Calculated properties

| formula | space group | theory | result | lab value |
|---|---|---|---|---|
| hexagonal RuB (ruthenium monoboride) | #194 | PET-OMAD-S (machine-learned potential) | bulk modulus 299 GPa | RuB (P-6m2): bulk modulus 261 GPa (powder) |
| cubic Mg₆NPSb₂ | #225 | r²SCAN | formation energy -0.65 eV/atom | - |
| monoclinic K₂Li₃I₅ | #12 | HSE06 | calculated smallest direct gap 4.914 eV | - |
| monoclinic Cs₃RbPb₄Br₁₂ | #6 | PBEsol | bulk modulus 15 GPa | - |